Computed values

HSE06 hybrid DFT run on NbLa₂KO₆ in C2/m, monoclinic finished: enthalpy of formation = -3.13 eV atom⁻¹
r2SCAN meta-GGA run on RuSbO₄ in I4₁md, tetragonal finished: calculated density = 7.04 g/cm3, cohesive energy per atom = 4.72 eV atom⁻¹
r2SCAN meta-GGA run on PbLi₃ in Fm3̄m, cubic finished: elastic shear modulus = 17.3 GPa, Young's modulus of elasticity = 43 GPa
r2SCAN+U run on CePO4 in I41/a finished: enthalpy of formation = -3.32 eV atom⁻¹; vs lab value: CePO4 (P21/c): formation enthalpy -1964 kJ/mol (powder, 298 K, oxide melt solution calorimetry)
r2SCAN+rVV10 run on BiInCsSb in Cmmm, orthorhombic finished: volume = 40.5 Å3/atom
r2SCAN+rVV10 run on RbGeBr₃ in P2₁2₁2₁, orthorhombic finished: total magnetic moment per atom = 0.00 μB/atom
r2SCAN+rVV10 run on LaPb₆O₇Br in Cmcm, orthorhombic finished: total magnetic moment per atom = 0.00 μB/atom
r2SCAN meta-GGA run on Sc3NiPd2Al3 in P-62m finished: incompressibility = 117 GPa
DD-r2SCANH with spin-orbit coupling run on Na2Ta3Cl9 in C2/m finished: calculated E_gap = 2.38 eV
r2SCAN meta-GGA run on Ni₃CoMoB₅ in Amm2, orthorhombic, ISPIN = 1 finished: incompressibility = 281 GPa
DFT (PBE) run on Cr₂CoO₅ in C2/c, monoclinic finished: largest atom-resolved magnetic moment = 1.94 μB, saturation magnetization = 0.76 T, magnitude of the spin polarization at the Fermi level = 100 %, energy gain of the FM state over the most stable alternative spin configuration = 25 meV per magnetic atom
r2SCAN meta-GGA run on MnMg₄O₅ in I4/m, tetragonal finished: elastic shear modulus = 114 GPa, Young's modulus of elasticity = 278 GPa
PBEsol+DMFT at 600 K with U = 7.5 eV run on AlMnLa₂O₆ in P2₁/c, monoclinic, u: 7.5, double counting: following, kelvin: 600 finished: relative DMFT spectral weight of the magnetic ions at the poorer gap edge (taken as 0 for no gap or a gap set by a wide band) = 68 %
r2SCAN+rVV10 run on W₂Cs₃Br₉ in R3m, rhombohedral finished: total magnetic moment per atom = 0.29 μB/atom
HSE06 hybrid DFT run on SnF₄ in I4/mmm, tetragonal finished: calculated E_gap = 5.42 eV
r2SCAN+rVV10 run on Ru₂Mn₂Pb₃O₁₂ in P4̄m2, tetragonal finished: calculated density = 8.31 g/cm3, energy relative to competing phases = 160 meV per atom, cohesive energy per atom = 4.74 eV atom⁻¹, Fermi-level density of states = 0.10 per eV per atom